Task: estimate the PBE+U result for Ca₃RuCrO₆ (space group C2/c, No. 15).
Answer: V/N 12.5 Å3/atom

Task: estimate the rev-vdW-DF2 result for Pb8S3Se5 (space group Pm) (-1.6% biaxial strain in the (001) plane) (remark: doubtful: the gap is so narrow that the bands may be inverted).
Answer: electron band mass 0.19 m0

Q: What does r2SCAN meta-GGA give for Y₂SnSiO₇ (space group Cm, No. 8)?
A: The V/N is 14.3 Å3/atom.

Q: What does GW (G₀W₀@PBE) give for SrGeMoO₆ (space group P312, No. 149)?
A: The theoretical direct band gap is 3.574 eV.

Task: estimate the GW (G₀W₀@PBE) result for ordered Na₀.₅Li₀.₅NbO₃ (space group R3, No. 146).
Answer: theoretical direct band gap 4.765 eV

Task: estimate the GGA-PBEsol result for ordered SrHf₀.₅Ti₀.₅O₃ (space group P4/mmm, No. 123) (under 10 GPa pressure) (remark: doubtful).
Answer: hole effective mass (harmonic mean over directions) 1.186 m0

Q: What does GGA-PBEsol give for In4AlAs3Sb2 (space group Cm)?
A: The heat of formation is -0.16 eV/atom.

Q: What does r2SCAN+rVV10 give for CdSnO₂ (space group P4mm, No. 99) (under 3 GPa pressure)?
A: The unit cell dimension a is 3.852 Å, the c-axis lattice parameter is 4.187 Å, the density ρ is 7.032 g/cm3, the average nearest-neighbor distance ⟨dNN⟩ is 2.172 Å, the minimum first-shell coordination distance d_min of Sn is 2.150 Å and the largest Sn–ligand distance in the first coordination shell is 2.150 Å.

Q: What does r2SCAN meta-GGA give for a free-standing 2D crystal of TiSnSSe₃ (uniaxial Δa/a0 = +2%, with a the shortest lattice vector)?
A: The lowest zone-center optical phonon frequency (negative if imaginary) is -119.9 1/cm.

Q: What does PBE+U give for TlCo₆InO₈ (space group I4/m, No. 87)?
A: The net magnetization is 0.00 μB/atom.

Q: What does GGA-PBEsol give for ordered CdSe₀.₅Te₀.₅ (space group P3m1, No. 156) (+3% isotropic strain within the (0001) plane)?
A: The theoretical direct band gap is 0.241 eV.

Q: What does GGA-PBE give for Zr₂Fe₃In₃Sn (space group P6₃/mcm, No. 193)?
A: The V/N is 18.9 Å3/atom.

Task: estimate the GFN1-xTB (tight binding) result for ordered Mo₀.₅W₀.₅SSe (space group P-6m2, No. 187) (+1.5% isotropic strain within the (0001) plane).
Answer: hole effective mass (harmonic mean over directions) 0.999 m0, strain energy Es 4.828 meV per atom and mean in-plane normal stress in the tension-positive convention 2.769 GPa

Task: estimate the GGA-PBE result for Nb₂O₅ (space group Pmmn, No. 59) (+1.5% isotropic strain within the (010) plane).
Answer: theoretical band gap 2.24 eV
In the lab, unstrained Nb2O5 (U3O8 type) shows a band gap of 3.3 eV.

Q: What does GGA-PBEsol give for TiSiC₂ (space group P6₃mc, No. 186)?
A: The lowest zone-center optical phonon frequency (negative if imaginary) is 75.65 1/cm.

Q: What does GGA-PBE give for Sn₂Zn₅S₆Se (space group R3m, No. 160)?
A: The heat of formation is -0.58 eV/atom.

Q: What does GGA-PBEsol give for MgPb₃Zn₂Te₆ (space group P3m1, No. 156) (using the MgCd₃Zn₂Te₆ cell parameters)?
A: The average nearest-neighbor distance ⟨dNN⟩ is 2.735 Å and the average of the 4 shortest interatomic distances from the Pb site is 2.934 Å.

Task: estimate the GGA-PBEsol result for chalcopyrite CuInTe₂.
Answer: V/N 29.6 Å3/atom
Measurements on it find a volume of 29.33 Å³/atom (diffraction).

Task: estimate the GGA-PBEsol result for TiTaAlC (space group P-3m1, No. 164) (+3% isotropic strain within the (0001) plane).
Answer: V/N 14.5 Å3/atom

Task: estimate the mBJ result for SrPbTi₂O₆ (space group I4mm, No. 107) (-2.25% [001] uniaxial strain).
Answer: theoretical band gap 2.65 eV
Measurements on Pb0.5Sr0.5TiO3 (alloy) find an optical gap of 3.55 eV (film).

Q: What does GGA-PBE give for MgSnAs2 (space group Ima2)?
A: The V/N is 23.0 Å3/atom.

Task: estimate the GGA-PBE result for a free-standing 2D crystal of NbMoTe₄.
Answer: DOS within ~0.2 eV of EF 0.366 states/eV per atom

Task: estimate the r2SCAN meta-GGA result for InAl5N6 (space group P3m1) (on the lattice of InGa5N6).
Answer: average nearest-neighbor distance ⟨dNN⟩ 1.952 Å and average of the 4 shortest interatomic distances from the Al site 1.960 Å

Q: What does PBE+D3(BJ) give for WSSe (space group Pm, No. 6) (-3.6% isotropic strain within the (001) plane)?
A: The theoretical direct band gap is 0.932 eV.
In the lab, WSSe (alloy, P63/mmc) shows an optical gap of 1.77 eV (1 layer, micro-photoluminescence peak).